First-principles data

Within PET-MAD-S 1.6 (machine-learned potential), the (100) surface of Ba4CaF10 (I4/m) (9.5 Å film) is found to have a surface energy per unit area of 1.0 J m-2.
Within r²SCAN+SOC, a (110)-oriented surface of AgCuHf₂ (No. 99) (film thickness 11.7 Å) (remark: doubtful: it includes the strain energy of another functional's geometry) is found to have a surface energy per unit area of 1.8 J m-2.
Within DFT-HSE06, AgO₂Sc (No. 12) is found to have a calculated VBM–CBM gap of 3.5 eV. Experimentally, AgO2Sc (R-3m) has an optical gap of 3.8 eV (powder, diffuse reflectance).
As₄BeCdSn₂ (No. 82) was studied in r²SCAN+rVV10, where its calculated VBM–CBM gap equals 0.5 eV.
LaNO₂Sc₂ (No. 164) was studied in SevenNet-l3i5 (machine-learned potential), where its wavenumber of the lowest-lying optical phonon at the Brillouin zone centre (negative if imaginary) equals 85.14 cm⁻¹.
Within DFT-PBEsol, a neutral P vacancy in Cd2Sn2PSb3 (C2) (32-atom cell) is found to have an average outward breathing displacement of the defect's nearest neighbours of -0.451 angstrom and a largest displacement magnitude among host-lattice atoms of 0.673 angstrom.
Within SevenNet-l3i5 (machine-learned potential), the (100) surface of Sc2S (P4/nmm) (10.8 Å film) is found to have a surface energy per unit area of 1.0 J m-2.
Co2NiPtB4 (Cm) was studied in PET-OMat-S (machine-learned potential), where its G_Hill equals 94.36 GPa, its E_Hill equals 254.1 GPa, its highest Gamma-point phonon wavenumber of the calculated cell equals 755.0 cm⁻¹, its Poisson's ratio (Voigt–Reuss–Hill average) equals 0.346, its longitudinal wave speed cL in a polycrystal equals 6.361 km s⁻¹ and its transverse sound velocity vt of the polycrystalline aggregate equals 3.084 km s⁻¹.
Cl_Ge (site 2 of 2) in 4H-Ge (site fraction 1/72) was studied in DFT-HSE06 (remark: doubtful: it includes the strain energy of another functional's geometry), where its energy of substitution equals 2.4 eV.
A (100)-oriented surface of Rh₂Ta (No. 65) (film thickness 7.8 Å) was studied in PET-OMAD-S (machine-learned potential), where its surface energy per unit area equals 2.7 J m-2.
GeMo₂Rh₁₂Sn (No. 139) was studied in DFT-PBEsol, where its atomic volume equals 14 Å³/atom.
A (112̄0)-oriented surface of BiHfSbZr (No. 164) (film thickness 6.2 Å) was studied in DFT-HSE06, where its electronic DOS in a window of about ±0.2 eV centered on the Fermi energy equals 0.402 states/eV per atom.
Within vdW-DF-cx, a (112̄0)-oriented surface of H₃LiMg (No. 148) (film thickness 5.0 Å) (remark: doubtful: it includes the strain energy of another functional's geometry) is found to have a surface energy per unit area of 0.7 J m-2.
Sc6Sb5Se (C2/m) was studied in DFT-HSE06 (remark: doubtful: it includes the strain energy of another functional's geometry), where its E_f equals -1.3 eV/atom.
P_Te in RuSc₆Te₂ (No. 157) (site fraction 1/6) was studied in r²SCAN+SOC, where its electronic DOS in a window of about ±0.4 eV centered on the Fermi energy equals 0.840 states/eV per atom.
A (110)-oriented surface of BaCa₈Sr₄ (No. 12) (film thickness 15.5 Å) was studied in DFT-r2SCAN, where its electronic DOS in a window of about ±0.2 eV centered on the Fermi energy equals 1.256 states/eV per atom.
Ni₃Sn₂Zr₂ (No. 160) was studied in r²SCAN+SOC, where its electronic DOS in a window of about ±0.4 eV centered on the Fermi energy equals 0.485 states/eV per atom.
A (010)-oriented surface of ordered AgCl₀.₅Br₀.₅ (No. 42) (film thickness 17.7 Å) was studied in DFT-HSE06, where its surface energy per unit area equals 0.1 J m-2.
Within TM, Va_Te⁰ in Se₆TaTe₂W₃ (No. 187) (36-atom simulation cell) is found to have an electronic DOS in a window of about ±0.4 eV centered on the Fermi energy of 0.230 states/eV per atom.
Within PBEsol+DMFT, a (100)-oriented surface of MnScSi (No. 129) (film thickness 3.7 Å) is found to have a largest persistent d-electron local moment in the paramagnet of 2.154 μB and a maximum short-time (τ = 0) d-shell moment of 2.733 μB.
Within rMGGAC, Ca₂MgSr₂ (No. 139) is found to have an electronic DOS in a window of about ±0.2 eV centered on the Fermi energy of 0.892 states/eV per atom.
Beᵢ⁰ in ordered BeSe₀.₅Te₀.₅ (No. 115) (32-atom simulation cell) was studied in DFT-r2SCAN, where its net spin magnetisation per cell equals 0.000 μB and its maximum local spin moment equals 0.000 μB.
Within r²SCAN+D3(BJ)-ATM, a neutral Au interstitial in AuCu2Sn3 (P-3m1) (36-atom cell) is found to have an electronic DOS in a window of about ±0.4 eV centered on the Fermi energy of 0.291 states/eV per atom.
Fe_Cr⁰ (site 2 of 2) in Cr₄FeMgO₈ (No. 44) (supercell size: 28 atoms, reference: pure elements) was studied in rMS-RPBEl (remark: doubtful: it includes the strain energy of another functional's geometry), where its energy of formation equals 1.9 eV.